DFT results

Compound	Space group	System	observed	Method	Cell volume per atom [Å^3/atom]
PdSe	P6₃/mmc, #194	uniaxial [0001] strain of +1%	unstrained PdSe (P42/mbc): volume = 19.50 Å³/atom (153 K, diffraction)	r2SCAN	18.5
ordered W₀.₂₅Mo₀.₇₅N	P2/m, #10	-	-	PBEsol	9.8
HfZr₂GeO₈	Amm2, #38	-	-	PBE	11.3
Mg₆GaSn	P4/mmm, #123	-	-	LDA	21.0
Ga2AsBi	P3m1	-	-	PBEsol	27.1
Sn₂Pb₃Si₃	Pm, #6	-0.8% isotropic strain within the (001) plane	-	PBE	31.6
Ru4CoNiAl6	Cmmm	-	-	MACE-MPA-0 (machine-learned potential)	13.1
VSeTe	P6̄m2, #187	-3.6% isotropic strain within the (0001) plane	-	rev-vdW-DF2	21.5
TiMo₂CrB₄	Amm2, #38	-2% isotropic strain within the (100) plane	-	PET-OMat-S (machine-learned potential)	9.6
4H-GeC	P6₃mc, #186	+1% isotropic strain within the (0001) plane	-	GFN1-xTB (tight binding)	12.6
V₃Sb₂Se₃	P6̄2m, #189	uniaxial [0001] strain of +2.4%	-	PBEsol	19.7
SnSi₂	Cm, #8	-	-	GFN1-xTB (tight binding)	24.7
Zn₂SmNd	Fm3̄m, #225	-	-	PET-OMat-S (machine-learned potential)	24.5
face-centered cubic Na	-	-	Na (Im-3m): volume = 37.71 Å³/atom (5 K, diffraction)	PBE+D3(BJ)	33.4
TiO2-II	Pbcn	-	TiO2 (P42/mnm): volume = 10.41 Å³/atom (diffraction)	GFN1-xTB (tight binding)	9.2
ordered GaP₀.₅As₀.₂₅Sb₀.₂₅	Cm, #8	-	-	PBEsol	22.6
Ga₃Al₂InN₃P₃	P31m, #157	-1.5% isotropic strain within the (112̄0) plane	-	PBE	16.0
ordered Al₀.₅Ga₀.₅As	Pmn2₁, #31	-	-	PET-OMat-S (machine-learned potential)	23.7
R8 Ge	-	-	Ge (Fd-3m): volume = 22.63 Å³/atom (diffraction)	GFN1-xTB (tight binding)	22.4
CdZnNI	R3m, #160	-	-	r2SCAN	18.9
trigonal PtBi₂	P31m, #157	-1.5% isotropic strain within the (0001) plane	unstrained PtBi2 (Pa-3): volume = 25.09 Å³/atom (diffraction)	PBEsol	25.3
TiNi2Al	Fm-3m	-	-	rev-vdW-DF2	12.6
ordered Ga₀.₅Al₀.₅As₀.₂₅P₀.₇₅	Fmm2, #42	uniaxial [010] strain of +1%	-	PBE	21.6
CdMnO2	C2/m	+1.6% uniaxial strain along [100]	-	PBE+U	12.4